formula  space group  case  method  remark  result  measured
trigonal ordered In0.5Al0.5YN2  P3m1  -  PET-OMat-S (machine-learned potential)  -  bulk modulus 117 GPa  -
cubic CoLu2O6Zr  Fm-3m  -  hybrid DFT (HSE06)  -  net magnetic moment 0.09 μB/atom  -
hexagonal CoCuGe2Mn2  P-6m2  +1.6% uniaxial strain along [1-100], other dimensions held  DFT (PBE)  -  theoretical band gap 0.00 eV  -
tetragonal ordered In0.5Ga0.5N  P-4m2  -  GFN1-xTB (tight binding)  -  volume 14.8 Å³/atom  -
trigonal S2SeY2  P-3m1  -  PBE+D3(BJ)  -  lowest optical phonon at the zone centre (negative if imaginary) -38.48 cm⁻¹  -
Al3P2As  P3m1  -2.4% biaxial strain in the (0001) plane, other dimensions held  PW91  -  theoretical band gap 1.16 eV  -
tetragonal CsIrLaO4  I4mm  on the lattice of RbLaIrO4  DFT (PBEsol)  -  density of states within about 0.2 eV of the Fermi level 0.576 states/eV per atom  -
orthorhombic ordered Ta0.5Nb0.5Mo  Cmm2  -  MACE-MPA-0 (machine-learned potential)  -  shear modulus (Hill average) 80.63 GPa; Young's modulus (Hill average) 219.2 GPa; Poisson's ratio (Hill average) 0.360; longitudinal speed of sound in a polycrystal 5.677 km/s; transverse speed of sound in a polycrystal 2.659 km/s; elastic Debye temperature 346.9 K  -
FeNiB8  C2/m  -  DFT (PBEsol)  -  density 4.482 g/cm³; mean distance to the nearest neighbour 1.753 Å; lattice constant a 6.971 Å; lattice constant b 3.027 Å; lattice constant c 7.116 Å; β of the conventional cell 97.11 °  -
rhombohedral Fe2InO4  R-3m  -  PET-OMat-S (machine-learned potential)  -  volume 12.5 Å³/atom  -
cubic Ba2O6PrSb  Fm-3m  +0.8% biaxial strain in the (110) plane  DFT (PBEsol)  -  density 6.669 g/cm³; mean distance to the nearest neighbour 2.240 Å; shortest distance from Sb to its first shell of neighbours 2.015 Å; longest distance from Sb to its first shell of neighbours 2.026 Å; strain normal to the (110) plane -0.694 %  unstrained Ba2O6PrSb (Fm-3m): density = 6.676 g/cm³
ZrTiMn  Imma  -  DFT (PBE)  -  density 6.524 g/cm³; mean distance to the nearest neighbour 2.659 Å; lattice constant a 5.022 Å; lattice constant b 5.552 Å; lattice constant c 7.084 Å; mean distance from the Ti site to its 12 nearest neighbours 2.825 Å  -
rhombohedral GaGeInO4  R3m  -  SevenNet-0 (machine-learned potential)  -  volume 13.7 Å³/atom  -
orthorhombic Cl2OSr2  Cmmm  at 1.5 GPa  DFT (PBE)  -  mean electron effective mass 0.61 m_e  -
VCl2  C2/m  -1% biaxial strain in the (001) plane  PBE+D3(BJ)  -  net magnetic moment 0.00 μB/atom  -
cubic S2V  Pa-3  -  DFT (PBEsol)  doubtful  density of states within about 0.4 eV of the Fermi level 0.924 states/eV per atom; spin polarisation near the Fermi level 52.45 %  -
orthorhombic GeMgP2  Pna2_1  -  DFT (PBEsol)  -  volume 22.0 Å³/atom  -
orthorhombic OPdPtTe  Pmm2  -  DFT (r2SCAN)  doubtful  density of states within about 0.2 eV of the Fermi level 0.096 states/eV per atom  -
ordered VS1.5Se0.5  -  freestanding sheet, +2% biaxial strain in its plane  DFT (r2SCAN)  doubtful  electron affinity 5.62 eV  -
tetragonal Cd2N2Zn  I4/mmm  +1.5% uniaxial strain along [110], other dimensions held  PET-OMAD-S (machine-learned potential)  -  energy relative to the unstrained cell 1.455 meV/atom; uniaxial stress, positive in tension 2.123 GPa  -
hexagonal PPbSr  P-6m2  -  DFT (PBEsol)  -  density of states within about 0.2 eV of the Fermi level 0.338 states/eV per atom; mean Fermi velocity 6.561 10⁵ m/s  -
tetragonal Ba3O9Pb2Zr  P4/mmm  -  DFT (PBEsol)  -  formation energy -2.34 eV/atom  -
orthorhombic GeMgN2  -  -0.75% biaxial strain in the (001) plane  TPSS  -  mean electron effective mass 0.23 m_e  -
cubic CoPt  Pm-3m  -  DFT (PBEsol)  -  lattice constant a 2.968 Å; density 16.14 g/cm³; mean distance to the nearest neighbour 2.570 Å  CoPt (P4/mmm): density = 15.5 g/cm³
cubic Cl6Cs2ScTl  Fm-3m  +0.8% biaxial strain in the (001) plane  hybrid DFT (HSE06)  -  theoretical band gap 4.61 eV  -
orthorhombic Li4OS3Zr  Cmc2_1  +1.6% uniaxial strain along [100], other dimensions held  PET-MAD-S 1.6 (machine-learned potential)  -  energy relative to the unstrained cell 0.960 meV/atom; uniaxial stress, positive in tension 1.081 GPa  -
Ta3FeS6  P6322  -  DFT (PBE)  -  density of states within about 0.4 eV of the Fermi level 0.364 states/eV per atom; spin polarisation near the Fermi level 1.79 %; largest spin moment on one atom 0.362 μB  -
ferroelectric LiNbO3  -  +3% biaxial strain in the (0001) plane  PET-MAD-S 1.6 (machine-learned potential)  -  volume 11.0 Å³/atom  unstrained LiNbO3 (R3c): volume = 10.62 Å³/atom (diffraction)
orthorhombic Si4TiW  Amm2  +2% uniaxial strain along [100], other dimensions held  vdW-DF-C09  -  density of states within about 0.2 eV of the Fermi level 0.513 states/eV per atom  -
monoclinic Se8Sn3Ta  P2/m  +1% biaxial strain in the (010) plane, other dimensions held  r2SCAN+D3(BJ)  -  density of states within about 0.4 eV of the Fermi level 0.175 states/eV per atom; energy relative to the unstrained cell 1.228 meV/atom; mean in-plane stress, positive in tension 0.798 GPa  -
Pt3Pb2TeS  R3m  -1.5% uniaxial strain along [0001], other dimensions held  PET-OMAD-S (machine-learned potential)  doubtful: it relaxed to a cell whose proportions differ from the given one's by over 8%  energy relative to the unstrained cell 1.387 meV/atom; uniaxial stress, positive in tension -1.423 GPa  -
cubic perovskite CaNbO3  Pm-3m  -  DFT (PBEsol)  -  lattice constant a 3.975 Å; density 4.785 g/cm³; mean distance to the nearest neighbour 2.152 Å  -